Computed values

According to SCAN+rVV10, trigonal YCu3As2 (#164) has a volume of 15.8 A^3/atom. According to MACE-MPA-0 (machine-learned potential), ZrCu2Ag3 (Imm2) has a volume of 16.6 A^3/atom. At the GGA-PBEsol level, rhombohedral Y10CP (#166) (2/2 superlattice) shows a volume of 28.0 A^3/atom. At the r²SCAN level, orthorhombic BaPt2CuAgAu (#66) (1/1 superlattice) shows a volume of 20.1 A^3/atom. At the r²SCAN level, monoclinic Nb2Te2Se (#12) shows a volume of 23.5 A^3/atom. At the r²SCAN level, rock-salt ZrC (#225) shows a volume of 13.1 A^3/atom. When it is measured, the volume is 12.98 Å³/atom (298 K, diffraction). According to r2SCAN-L, Au (P6/mmm) has a volume of 19.4 A^3/atom. In experiments on Au (Fm-3m), the volume is 16.88 Å³/atom (293 K, diffraction). According to HSE, hexagonal BaNiS3 (#194) has a volume of 21.7 A^3/atom.